K2NHS2O6 (C2/c): calculated and measured properties

### Density
| source | value | notes |
|---|---|---|
| DFT (r2SCAN) | 2.52 g/cm³ | calculated |
| experiment | 2.49 g/cm³ | monoclinic, single crystal |
| experiment | 2.515 g/cm³ | - |

### Volume
| source | value | notes |
|---|---|---|
| DFT (r2SCAN) | 13.9 Å³/atom | calculated |
| experiment | 13.85 Å³/atom | diffraction |